Calculated properties

Within SG4, Ti substituting for Ta in TaNb4 (I4/m) (1 in 5) is found to have a density of states within about 0.4 eV of the Fermi level of 1.436 states/eV per atom.
A (10$\bar{1}$0)-oriented surface of Al2 Cu4 Zn3 (P$\bar{3}$m1) (film thickness 14.3 Å) was studied in LDA (remark: doubtful: the cells may differ in a second way, such as a distortion that only some of them made, so their differences needn't come from the stated change), where its work function equals 4.54 eV.
Ru1 V5 (Cmmm) was studied in PET-OMAD-S (machine-learned potential), where its bulk modulus equals 199 GPa.
Within LDA, a sheet of Bi2 Sb1 Sc1 Te6 (Pm) (1 ML) is found to have a hole mass (harmonic mean over directions) of 0.573 m_e.
Al4 N3 P1 (P3m1) was studied in r²SCAN, where its density of states within about 0.2 eV of the Fermi level equals 0.034 states/eV per atom.
Within vdW-DF2, a sheet of As1 Se2 (C2/m) (1 ML) is found to have an electron affinity of 4.42 eV.
The neutral Cl self-interstitial (Cl$_{i}$) in Cl6 In1 Ni1 Rb1 (P312) (periodic cell with 27 atoms) was studied in r²SCAN (remark: doubtful), where its largest shift of a host atom equals 0.159 Å.
Within HSE, Si substituting for Al in GaAl2BP4 (Amm2) (1 in 8) is found to have a theoretical widest gap near the Fermi level of 1.505 eV and a theoretical gap between filled and empty levels of 0.000 eV.
Within r²SCAN, K1 O4 S1 (P$\bar{1}$) is found to have a lattice constant a of 5.096 Å, a lattice constant b of 5.517 Å and a lattice constant c of 7.044 Å. When it is measured, a = 5.115 Å (single crystal, single-crystal X-ray diffraction, on the paper's own axes).
A (110)-oriented surface of Pt1 Ta5 W4 (P4/mmm) (film thickness 6.9 Å) was studied in r²SCAN, where its work function equals 4.81 eV.
Within r²SCAN, a (001) film of CrPd4 (about 8 Å thick, with Mo for the outermost Cr) (remark: doubtful) is found to have a magnetic moment of 0.32 μB/atom.
A (110)-oriented surface of P1 Rh1 Se1 (P2$_{1}$3) (film thickness 8.2 Å) was studied in WC, where its electron affinity equals 4.64 eV.
The (0001) surface of Co2PtNi3 (R-3m) (18.5 Å film) was studied in HSE (remark: doubtful: it includes the strain energy of another functional's geometry), where its surface energy equals 0.82 J/m2.
A (100)-oriented surface of C2 Ta1 V1 (C2/m) (film thickness 12.9 Å) was studied in vdW-DF, where its theoretical band gap equals 0.00 eV.
Au3 Ba2 Ge1 Zn4 (P$\bar{4}$m2) was studied in HSE, where its formation energy equals -0.45 eV/atom.
Within GGA-PBEsol, the (110) surface of BaTa2O6 (C2/m) (14.3 Å film) is found to have a surface energy of 0.66 J/m2.